crystal & symmetry & case & functional & Debye temperature from elastic constants [K] & lab value \\
\hline
cubic TiSiO$_{4}$ & F-43m & - & LDA & 452.9 & - \\
orthorhombic BaGe & Cmcm & - & GGA-PBEsol & 191.8 & - \\
ScInN2 & P3m1 & - & GGA-PBEsol & 381.6 & - \\
trigonal CdBeSSe & P3m1 & - & GGA-PBEsol & 292.5 & - \\
MgZn2O3 & I-4m2 & - & GGA-PBEsol & 432.6 & - \\
4H-Ag & - & initial space group P63/mmc & GGA-PBEsol & 234.7 & Ag (Fm-3m): Debye temperature = 210 K (calorimetric, specific heat) \\
B2NP & P-4m2 & - & GGA-PBEsol & 1304 & - \\
cubic Y$_{3}$TiN$_{4}$ & Pm-3m & - & GGA-PBEsol & 686.6 & - \\
wurtzite AlN & P63mc & - & LDA & 929.7 & Debye temperature = 1150 K (298 K) \\
LiBaBi & P63/mmc & - & LDA & 207.7 & - \\
FeB-type LaSi & Pnma & - & GGA-PBEsol & 312.0 & Debye temperature = 317 K (ceramic, calorimetric, heat capacity) \\
WC-type VN & P-6m2 & - & GGA-PBEsol & 1069 & VN (NaCl type, Fm-3m): Debye temperature = 527 K (298 K, diffraction, X-ray Debye-Waller factors) \\
YCu & Pm-3m & - & GGA-PBEsol & 300.1 & YCu (Pnma): Debye temperature = 260 K (calorimetric, calorimetry 2-80 K) \\
TiAgAl2 & P4/mmm & - & GGA-PBEsol & 401.0 & - \\
orthorhombic GeSi$_{3}$ & Fmm2 & - & GGA-PBEsol & 452.4 & - \\
wurtzite CdS & P6$_{3}$mc & - & GGA-PBEsol & 217.1 & Debye temperature = 219.32 K (wurtzite, from elastic constants) \\
rutile-type SiO$_{2}$ & - & - & LDA & 1192 & Debye temperature = 1152 K (stishovite, 298 K) \\
defect chalcopyrite HgAl$_{2}$Te$_{4}$ & - & - & GGA-PBEsol & 182.2 & - \\
LuScInN3 & I4mm & - & GGA-PBEsol & 550.6 & - \\
rhombohedral WNbC & R3m & - & GGA-PBEsol & 368.8 & - \\
rhombohedral WVC$_{2}$ & R3m & - & GGA-PBEsol & 366.4 & - \\
RhIrAgCu & P3m1 & - & GGA-PBEsol & 337.4 & - \\
tetragonal TaTiC$_{2}$ & P4/mmm & - & LDA & 732.0 & - \\
trigonal TiWC & P3m1 & - & r²SCAN & 498.9 & - \\
GaBP2 & P3m1 & - & GGA-PBEsol & 610.5 & - \\
trigonal NaGe$_{2}$ & P-3m1 & - & GGA-PBEsol & 240.3 & - \\
rhombohedral InScAl$_{2}$N$_{4}$ & R-3m & - & GGA-PBEsol & 787.8 & - \\
O3-NaCoO$_{2}$ & R-3m & - & PET-OMAD-S (machine-learned potential) & 643.0 & - \\
InN & - & +3% isotropic strain within the (0001) plane & GGA-PBEsol & 374.1 & unstrained InN (wurtzite, P63mc): Debye temperature = 660 K (calorimetric, calorimetry) \\
tetragonal Mo$_{2}$RhPt & P4mm & - & GGA-PBEsol & 372.8 & - \\
hexagonal MoSb & P-6m2 & - & GGA-PBEsol & 360.7 & - \\
hcp Y & P6$_{3}$/mmc & - & GGA-PBEsol & 249.1 & Debye temperature = 268 K (0 K, calorimetric) \\